Within r²SCAN, Pb₂Si₄C₃Ge₃ (P3m1) is found to have a density of states within about 0.4 eV of the Fermi level of 0.230 states/eV per atom.
LaBi₂ (Cmce) was studied in GGA-PBE, where its density of states within about 0.4 eV of the Fermi level equals 0.430 states/eV per atom.
Within r²SCAN, Ta₂Al₃C₄ (P6₃/mmc) (+2% biaxial strain in the (11-20) plane, other dimensions held) is found to have a density of states within about 0.4 eV of the Fermi level of 0.137 states/eV per atom and a mean in-plane stress, positive in tension of 9.522 GPa.
Within r²SCAN, HfMoN₂ (P6̄) (+2% uniaxial strain along [0001]) is found to have a density of states within about 0.4 eV of the Fermi level of 0.175 states/eV per atom.
Within DFT-LDA, SbB₂As₃ (P3̄m1) is found to have a density of states within about 0.4 eV of the Fermi level of 0.313 states/eV per atom.
Within DFT-LDA, La3Ti2RuO9 (P4/mmm) (at 16 GPa) is found to have a density of states within about 0.4 eV of the Fermi level of 0.335 states/eV per atom.
WCoSi (Amm2) (-1.6% uniaxial strain along [010]) was studied in rSCAN, where its density of states within about 0.4 eV of the Fermi level equals 0.544 states/eV per atom.
Within GGA-PBEsol, ordered Ta₀.₅Nb₀.₅N (Cm) is found to have a density of states within about 0.4 eV of the Fermi level of 0.132 states/eV per atom.
ZrTaAl₄ (Imma) (on the lattice of TiTaAl4) was studied in GGA-PBE, where its density of states within about 0.4 eV of the Fermi level equals 0.406 states/eV per atom.
Within MS2, FeO (iron monoxide) (I4̄m2) (at 6 GPa) is found to have a density of states within about 0.4 eV of the Fermi level of 0.628 states/eV per atom and a largest spin moment on one atom of 1.517 μB. In the lab, FeO (Fm-3m) shows an ordered moment of 4.03 μB (for Fe, for the composition Fe₀.₉₉O, at 8 K, by neutron diffraction, on a powder).
Within GGA-PBE, VCo₂NiSi₂ (Pmc2₁) (+2.4% biaxial strain in the (001) plane) is found to have a density of states within about 0.4 eV of the Fermi level of 0.935 states/eV per atom, a spin polarisation near the Fermi level of 15.31 %, a largest spin moment on one atom of 0.997 μB and a mean in-plane stress, positive in tension of 5.537 GPa.
PdNi3Si4 (Pmc21) was studied in GGA-PBE, where its density of states within about 0.4 eV of the Fermi level equals 0.290 states/eV per atom.
Sr₃NbRu₂O₉ (Cmmm) (+2% biaxial strain in the (001) plane, other dimensions held) was studied in revPBE, where its density of states within about 0.4 eV of the Fermi level equals 0.375 states/eV per atom, its spin polarisation near the Fermi level equals -33.38 % and its largest spin moment on one atom equals 0.976 μB.
Within GGA-PBE, Co₅Ag₆Cu (P3m1) (-1.2% biaxial strain in the (10-10) plane) is found to have a density of states within about 0.4 eV of the Fermi level of 0.768 states/eV per atom, a spin polarisation near the Fermi level of -61.15 %, a largest spin moment on one atom of 1.838 μB, an energy relative to the unstrained cell of 2.838 meV/atom and a mean in-plane stress, positive in tension of -2.603 GPa.
Within WC, Ta₃Nb₄N₇ (I4/mmm) (I4/mmm order with 57% unlike pairs) is found to have a density of states within about 0.4 eV of the Fermi level of 0.449 states/eV per atom.
Within r²SCAN, ordered ZrNiGe₀.₂₅Si₀.₇₅ (Pm) is found to have a density of states within about 0.4 eV of the Fermi level of 0.422 states/eV per atom.
inverse spinel triiron tetraoxide (at 4 GPa) was studied in GGA-PBE, where its density of states within about 0.4 eV of the Fermi level equals 0.442 states/eV per atom, its spin polarisation near the Fermi level equals -74.29 % and its largest spin moment on one atom equals 3.341 μB. In the lab, Fe3O4 (Fd-3m) at ambient pressure shows an ordered moment of 3.7 μB (powder, for Fe, 298 K, B (octahedral) site, room temperature uncertain).
ordered SnS₀.₂₅Te₁.₇₅ (Pm) was studied in rev-vdW-DF2, where its density of states within about 0.4 eV of the Fermi level equals 0.414 states/eV per atom.
Within PBE+D3(BJ), Mo₃ReS₈ (P6̄m2) is found to have a density of states within about 0.4 eV of the Fermi level of 0.257 states/eV per atom.
Within AM05, Pt₇NiGe₄Si₄ (Pm) (+1% biaxial strain in the (001) plane) is found to have a density of states within about 0.4 eV of the Fermi level of 0.284 states/eV per atom.
WSiO₄ (Pnc2) was studied in r²SCAN, where its density of states within about 0.4 eV of the Fermi level equals 0.321 states/eV per atom.
Within DFT-LDA, NbMo3S3Se2Te3 (Pm) (+1.5% uniaxial strain along [100]) (remark: doubtful) is found to have a density of states within about 0.4 eV of the Fermi level of 0.284 states/eV per atom.
Within PW91, Sr₂Ag₅Zn₅ (P6mm) (+1.5% biaxial strain in the (0001) plane, other dimensions held) (remark: doubtful) is found to have a density of states within about 0.4 eV of the Fermi level of 0.471 states/eV per atom.
Within GGA-PBE, CaTi₄S₈ (R3̄m) (-2% uniaxial strain along [11-20]) is found to have a density of states within about 0.4 eV of the Fermi level of 0.449 states/eV per atom, an energy relative to the unstrained cell of 3.308 meV/atom and a uniaxial stress, positive in tension of -2.409 GPa.
Ta₄NbW₃C₄ (Pm) was studied in r²SCAN, where its density of states within about 0.4 eV of the Fermi level equals 0.351 states/eV per atom.
Ti2NbCo4Al5 (Pm) was studied in GGA-PBE, where its density of states within about 0.4 eV of the Fermi level equals 0.790 states/eV per atom.
Mn4GeS8 (F-43m) was studied in r²SCAN, where its density of states within about 0.4 eV of the Fermi level equals 0.523 states/eV per atom, its spin polarisation near the Fermi level equals -4.12 % and its largest spin moment on one atom equals 3.108 μB.
Co (Fm-3m) was studied in GGA-PBE (remark: doubtful), where its density of states within about 0.4 eV of the Fermi level equals 2.296 states/eV per atom and its highest zone-centre vibration of the computed cell equals 281.7 cm⁻¹.
Within GGA-PBEsol, Pt₃NiCu₈ (Pmmm) (+1.5% uniaxial strain along [100], other dimensions held) is found to have a density of states within about 0.4 eV of the Fermi level of 0.613 states/eV per atom, an energy relative to the unstrained cell of 1.885 meV/atom and a uniaxial stress, positive in tension of 3.575 GPa.
ReMo₃Te₈ (Imm2) was studied in GGA-PBE, where its density of states within about 0.4 eV of the Fermi level equals 0.222 states/eV per atom.
Within r²SCAN+rVV10, Ta₂NbMoSe₈ (Imm2) (+1.2% biaxial strain in the (010) plane) (remark: doubtful) is found to have a density of states within about 0.4 eV of the Fermi level of 0.554 states/eV per atom.
NbRuN2 (P-6) (at 4.5 GPa) was studied in vdW-DF, where its density of states within about 0.4 eV of the Fermi level equals 0.612 states/eV per atom.